compound & symmetry & system & method & remark & result & observed \\
\hline
RuRh & #156 & - & r²SCAN+rVV10 & doubtful: it includes the strain energy of another functional's geometry & ΔEf 0.0 eV/atom & - \\
YAlN₂ & #156 & - & PBEsol & - & lowest optical phonon frequency at Γ (imaginary shown as negative) 169.9 cm^-1; relative permittivity εr (electronic contribution, averaged over directions) 6.255; static refractive index n(0) averaged over directions 2.501; birefringence n∥ − n⊥ relative to the optic axis -0.135 & - \\
otavite (cadmium(II) carbonate) & #167 & (0001)-plane biaxial strain: +1.5% & PBEsol & - & unit-cell parameter a 5.035 Å; c-axis lattice parameter 15.81 Å; density ρ 4.950 g/cm^3; average nearest-neighbour interatomic distance 1.499 Å; shortest C nearest-neighbour distance 1.296 Å; longest C bond length in the first coordination shell 1.296 Å & unstrained CdCO3 (calcite type, R-3c): a = 4.923, c = 16.287 Å; unstrained CdCO3 (otavite, R-3c): density = 5.0265 g/cm³ (X-ray) \\
CoNiSi₄ & #166 & - & rev-vdW-DF2 & - & mean atomic volume 13 Å³ per atom & - \\
In₃GaAl₂N₆ & #156 & (11-20)-plane biaxial strain: +1.2% & PET-OMat-S (machine-learned potential) & - & mean atomic volume 14 Å³ per atom & - \\
ditantalum pentoxide & #59 & - & PET-OMAD-S (machine-learned potential) & doubtful & Voigt–Reuss–Hill shear modulus 68.29 GPa; Hill-averaged Young's modulus 185.7 GPa; Poisson's ratio (Hill) 0.360; isotropic aggregate VP 6.400 km/s; vt (polycrystal) 2.996 km/s; elastic Debye temperature θD 418.9 K & Ta2O5 (amorphous): Young's modulus = 140 GPa (500 nm thick deposited film, nanoindentation); Ta2O5 (phase not stated): shear modulus = 58 GPa (effective C44 of textured sputtered film, surface acoustic waves), Poisson's ratio = 0.29 (film), longitudinal speed of sound = 4.8 km/s (textured sputtered film, surface acoustic waves), transverse speed of sound = 2.6 km/s (textured polycrystalline sputtered film) \\
zirconium nitride bromide & - & two-dimensional (2D) nanosheet & r²SCAN+rVV10 & - & ionization potential (IP) 6.6 eV & - \\
RbH₈InN₄ & #85 & - & PBEsol & doubtful & hole eff. mass (directional harmonic avg.) 3.106 m_e & - \\
RuIn₃ & #136 & - & r2SCAN & - & mean atomic volume 23 Å³ per atom & - \\
InNiO₃ & #194 & - & PW91 & - & ΔEf -1.2 eV/atom & - \\
Bi₄CoNi₃O₁₂ & #2 & - & PBE+U & - & mean atomic volume 12 Å³ per atom & - \\
Al8P3As5 & P2 & on the lattice of Ga8P3As5 & r2SCAN & - & theoretical lowest direct bandgap 1.783 eV & - \\
ordered GaSe₀.₂₅S₀.₇₅ & #156 & +1.2% [1-100] uniaxial strain & PBE+D3(BJ) & - & average lateral strain -0.272 % & - \\
Zr6NiZn & Pm-3 & - & PBEsol & - & ΔEf -0.1 eV/atom & - \\
Ba₃Pb₂O₇ & #139 & - & PBEsol & - & me* 0.30 m_e & - \\
ferruccite (sodium borofluoride) & - & strained +1.2% in shear between [010] and [001] & PBEsol & - & lowest optical phonon frequency at Γ (imaginary shown as negative) 41.69 cm^-1; relative permittivity εr (electronic contribution, averaged over directions) 1.781; static refractive index n(0) averaged over directions 1.335 & unstrained NaBF4 (Cmcm): refractive index = 1.3068 (at 589 nm, greatest principal value, optical mineralogy) \\
ordered Hf₀.₂₅Zr₀.₂₅Ti₀.₅O₂ & #8 & -1% [010] uniaxial strain & HSE06 & - & theoretical energy gap 5.1 eV & - \\
Ag₃Cu₃Sn₂ & #25 & - & LDA & - & N(E) within ~0.2 eV of EF 0.261 states/eV per atom & - \\
Ge5Si3 & P3m1 & -0.8% uniaxial strain along [1-100] & GFN1-xTB (tight binding) & - & energy relative to the unstrained structure 0.505 meV atom⁻¹; uniaxial stress σ (positive in tension) -0.849 GPa & - \\
ordered InP₀.₂₅As₀.₇₅ & #25 & (001)-plane biaxial strain: -1.2% & vdW-DF-cx & - & mean atomic volume 28 Å³ per atom & - \\
Ni3Ag3Sn2 & Pm & - & MACE-MPA-0 (machine-learned potential) & without LO-TO splitting & ω_max(Γ) 206 cm^-1 & - \\
AlBNSb & #156 & - & PET-OMat-S (machine-learned potential) & doubtful: it includes the strain energy of another functional's geometry & ΔEf 0.3 eV/atom & - \\
ordered In₀.₅Ga₀.₅Te & #140 & at 4 GPa, starting from the I4/mcm structure & r2SCAN & - & mean atomic volume 27 Å³ per atom & - \\
SrMnBi₂ & #119 & +2.25% uniaxial deformation along [110], cell otherwise fixed & r2SCAN & - & highest spin magnetic moment among all atomic sites 4.112 μ_B & unstrained SrMnBi2 (I4/mmm): ordered moment = 3.75 μB (single crystal, for Mn, 10 K, single-crystal neutron diffraction) \\
double perovskite strontium magnesium tungstate & #87 & - & LDA & doubtful & hole eff. mass (directional harmonic avg.) 1.918 m_e & - \\
MoAg & #11 & - & PBEsol & doubtful & average band velocity magnitude at EF 4.728 10⁵ m/s & - \\
La₂Cu₂Cr₃O₁₀ & #139 & - & PBE+U & - & highest spin magnetic moment among all atomic sites 2.820 μ_B & - \\
SrSe2 & I4/mcm & - & PBEsol & - & density ρ 5.082 g/cm^3; average nearest-neighbour interatomic distance 2.669 Å; unit-cell parameter a 6.351 Å; c-axis lattice parameter 7.958 Å; d_avg (Se site to first-shell neighbours) 2.416 Å & - \\
HfTaNbC3 & P3m1 & -3% uniaxial strain along [0001], other dimensions held & PBE & - & average nearest-neighbour interatomic distance 2.232 Å; shortest C nearest-neighbour distance 2.211 Å; longest C bond length in the first coordination shell 2.283 Å & - \\
RuCoNiAl & #216 & - & PBE & - & mean atomic volume 12 Å³ per atom & - \\
HfWO4 & P4/mmm & +0.75% uniaxial strain along [001] & PBEsol & - & mean atomic volume 10 Å³ per atom & - \\
NbWS₄ & #8 & - & r²SCAN+D3(BJ) & - & unit-cell parameter a 12.21 Å; b lattice parameter 3.254 Å; c-axis lattice parameter 5.654 Å; density ρ 6.060 g/cm^3; average nearest-neighbour interatomic distance 2.416 Å; angle β between the conventional lattice vectors a and c 99.00 deg & - \\